(110)-oriented tetragonal Ru2Ni2Cu surface (space group I4/mmm), slab thickness = 5.5 Å
functional: r2SCAN
density of states N(E) averaged over approximately E_F ± 0.2 eV: 1.053 states/eV per atom

(110)-oriented cubic CdO surface (space group Pm-3n), slab thickness = 8.8 Å
functional: HSE06
electron affinity: 4.32 eV

monoclinic Al8N4P2SbAs (space group Pm)
functional: r2SCAN
calculated band gap E_g: 0.00 eV

(110)-oriented tetragonal CoCu8 surface (space group I4/mmm), slab thickness = 10.6 Å
functional: LDA
calculated band gap E_g: 0.00 eV

(0001)-oriented hexagonal NpPd3 surface (space group P63/mmc), slab thickness = 7.1 Å
functional: PBEsol
calculated band gap E_g: 0.00 eV

GaTaO4 (space group Pbcn), (010) surface, 17.4 Å film
functional: HSE06
calculated band gap E_g: 4.67 eV
observed: bulk GaTaO4 (P2/c): band gap = 4.61 eV (powder, diffuse reflectance)

tetragonal Hf2MoSi2 (space group P4/mbm)
functional: PBEsol
ΔE_f: -0.83 eV/atom

monoclinic Ta6CoC3S6 (space group C2/m), V_C (q = 0) defect (site 1 of 2), periodic cell with 32 atoms
functional: r2SCAN+rVV10
density of states N(E) averaged over approximately E_F ± 0.4 eV: 0.366 states/eV per atom
spin polarization near the Fermi level: -5.85 %
total magnetic moment per cell: 3.111 Bohr magnetons
maximum site-projected spin moment: 1.775 Bohr magnetons

(100)-oriented monoclinic K2CN2 surface (space group C2/m), slab thickness = 8.1 Å
functional: r2SCAN
calculated band gap E_g: 2.38 eV

TaGaOCl4, two-dimensional structure
functional: HISS
calculated maximum bandgap in the neighbourhood of the Fermi energy: 3.363 eV
calculated gap between the highest occupied and lowest unoccupied levels: 3.363 eV

hexagonal ScNiSn (space group P-62m)
functional: r2SCAN+rVV10
atomic volume: 17.4 Å^3/atom
observed: ScNiSn (Pnma): volume = 18.03 Å³/atom (diffraction)

monoclinic ordered Ge0.875Si0.125 (space group Pm), V_Si (q = 0) defect, Si-rich environment, 32 atoms per supercell
functional: LDA
remark: doubtful: it includes the strain energy of another functional's geometry
formation energy: 2.49 eV